{"compound": "rock-salt AgCl", "space_group": "Fm-3m, #225", "system": "(0 0 1) facet, d_slab = 14.0 Å", "method": "r2SCAN meta-GGA", "VBM depth below vacuum [eV]": 5.7, "experiment": "AgCl (Fm-3m): ionisation energy = 7.55 eV (UPS)"}
{"compound": "orthorhombic TiO2", "space_group": "Pnma, #62", "system": "(0 0 1) facet, d_slab = 13.5 Å", "method": "TPSS", "VBM depth below vacuum [eV]": 6.6, "experiment": "TiO2 (P42/mnm): ionisation energy = 7.36 eV (single crystal, (001) face, photoelectron spectroscopy)"}